Compound  Symmetry  Case  Method  Cell volume per atom [Å^3/atom]  experiment
AsGa2In2P3  No. 6  biaxially strained by -0.75% in the (001) plane  optB88-vdW  24.6  -
A15 Cr3Pt  Pm-3n  +0.75% biaxial strain in the (111) plane  DFT-PBEsol  12.3  unstrained Cr3Pt (Pm-3n): volume = 13.08 Å³/atom (diffraction)
Co8Hf3Sc  No. 160  -  MACE-MPA-0 (machine-learned potential)  13.6  -
ClFNa  No. 139  biaxially strained by -0.8% in the (110) plane  PET-MAD-S 1.6 (machine-learned potential)  16.9  -